Tl (P63/mmc): theory against experiment

Bulk modulus: calculated: GGA-PBEsol 35.9 GPa; r²SCAN 32 GPa; optB86b-vdW 33.1 GPa; BLYP, Reuss's bound, as under hydrostatic pressure 17.3 GPa; HSE 31.1 GPa; BLYP 17.9 GPa; HSE06+D3 41.1 GPa; LDA 43.7 GPa; PBE0 32.6 GPa; revTPSS 36.8 GPa; OFR2 35.1 GPa; revPBE+D3 32.4 GPa; r2SCAN+rVV10 37 GPa; GGA-PBE 27.13 GPa | experiment: 35.9 GPa (298 K, isothermal); 36.4 GPa (isothermal); 31 GPa (powder, 295 K, X-ray diffraction in a diamond-anvil cell); 35.4 GPa
C13: calculated: revPBE+D3(BJ) 24.96 GPa; SevenNet-0 (machine-learned potential) 21.04 GPa; rev-vdW-DF2 24.4 GPa; GGA-PBEsol 29.74 GPa; r²SCAN 26.7 GPa; B3LYP 17.5 GPa; HSE 23.6 GPa; LDA 36.3 GPa; BLYP 16.1 GPa; optB88-vdW 24 GPa; PBE+D3 25.5 GPa; GGA-PBE 22.03 GPa; PET-OMat-S (machine-learned potential) 25.84 GPa; r2SCAN+D3(BJ) 29.63 GPa | experiment: 29 GPa (single crystal, 300 K, ultrasonic pulse-echo); 29.9 GPa (hexagonal, single crystal, 298 K); 28.96 GPa (alpha, hcp, single crystal, 295 K, adiabatic)
Young's modulus: calculated: r2SCAN+D3(BJ) 14.17 GPa; LDA 19.5 GPa; r2SCAN+D4 17.6 GPa; AM05 19.3 GPa; optB86b-vdW 19.7 GPa; optB88-vdW 17.4 GPa; HSE 22.7 GPa; vdW-DF3-opt2 18.9 GPa; BLYP 9.24 GPa; GGA-PBE 14.83 GPa; SCAN 14.4 GPa; r²SCAN 16 GPa; GGA-PBEsol 17.82 GPa; vdW-DF-cx 20 GPa | experiment: 8 GPa (hcp)
C11: calculated: LAK 24.8 GPa; r2SCAN+D3(BJ) 37.03 GPa; vdW-DF3-opt2 38.4 GPa; BEEF-vdW 27.6 GPa; revPBE 24.12 GPa; OFR2 40 GPa; HSE06+D3 46.9 GPa; PET-OMat-S (machine-learned potential) 30.39 GPa; GGA-PBEsol 39.1 GPa; GGA-PBE 29.92 GPa; LDA 49.1 GPa; HSE 38 GPa; r²SCAN 36 GPa; SevenNet-0 (machine-learned potential) 19.87 GPa | experiment: 40.8 GPa (single crystal, 300 K, ultrasonic pulse-echo); 41.9 GPa (α-Tl, hcp); 40.83 GPa (alpha, hcp, single crystal, 295 K, adiabatic)
Lattice constant c: calculated: r²SCAN 5.476 Å; HSE 5.505 Å; GGA-PBE 5.538 Å; LDA 5.422 Å; revPBE 5.704 Å; RPBE 5.734 Å; PBE0 5.499 Å; vdW-DF-cx 5.513 Å; GGA-PBEsol 5.422 Å; revPBE+D3 5.559 Å; rVV10 5.65 Å; r2SCAN+D4 5.532 Å; BLYP 5.667 Å; MS2 5.499 Å | experiment: 5.514 Å (hcp, form stable below 230 C); 5.52 Å (hcp, 298 K)
Cohesive energy: calculated: r²SCAN 2.08 eV/atom; r2SCAN+rVV10 2.35 eV/atom | experiment: 1.87 eV per atom (0 K); 182 kJ/mol, or 1.89 eV per atom (hcp); 182.2 kJ/mol, or 1.888 eV per atom (hcp, sublimation enthalpy at 298 K)
Density: calculated: r2SCAN+rVV10 11.69 g/cm³; r²SCAN 11.28 g/cm³; GGA-PBEsol 11.84 g/cm³; GGA-PBE 10.91 g/cm³ | experiment: 11.9 g/cm³ (hcp, 298 K); 11.85 g/cm³ (hex)
C66: calculated: PBE+D3 4.9 GPa; AM05 4.3 GPa; optB86b-vdW 4.3 GPa; MS2 3.9 GPa; r²SCAN 3.2 GPa; vdW-DF3-opt2 4.1 GPa; HSE06+D3 4.8 GPa; GGA-PBE 3.8 GPa; r2SCAN+D4 3.5 GPa; LDA 3.6 GPa; BLYP 1.5 GPa; RPBE 3.3 GPa; GGA-PBEsol 4 GPa; HSE 5.3 GPa | experiment: 2.7 GPa (hexagonal, single crystal, 298 K)
C33: calculated: AM05 55.4 GPa; GGA-PBEsol 62.62 GPa; rVV10 50.7 GPa; PET-MAD-S 1.6 (machine-learned potential) 37.86 GPa; OFR2 56.2 GPa; revPBE+D3 56.1 GPa; GGA-PBE 48.75 GPa; HSE 57.9 GPa; optB88-vdW 50.4 GPa; rev-vdW-DF2 52.6 GPa; r²SCAN 52 GPa; vdW-DF2 32.2 GPa; LDA 67.3 GPa; BEEF-vdW 41 GPa | experiment: 52.8 GPa (single crystal, 300 K, ultrasonic pulse-echo)
Band gap: calculated: BLYP 0.00 eV; GGA-PBEsol 0.00 eV; MS2 0.00 eV; PBE+D3(BJ) 0.00 eV; SCAN 0.00 eV; LAK 0.00 eV; LDA 0.00 eV; optB88-vdW 0.00 eV; revPBE+SOC 0.00 eV; r²SCAN 0.00 eV; GGA-PBE 0.00 eV; revPBE 0.00 eV; r2SCAN+D4 0.00 eV; AM05 0.00 eV | experiment: 0 eV (a metal, no gap)